Simulation summary

Within GGA-PBE, GaN (space group P-6m2, No. 187) is found to have a volume per atom of 10 Å³/atom. When GaN (P63mc) is measured, the volume is 11.52 Å³/atom (diffraction).

CaSnO2 (space group R3m, No. 160) was studied in r²SCAN, where its volume per atom equals 17 Å³/atom.

BaCaTi2O6 (space group Fm-3m, No. 225) was studied in GGA-PBE, where its volume per atom equals 12 Å³/atom.

Within GFN1-xTB (tight binding), ordered W0.75Mo0.25S2 (space group P-6m2, No. 187) is found to have a volume per atom of 17 Å³/atom.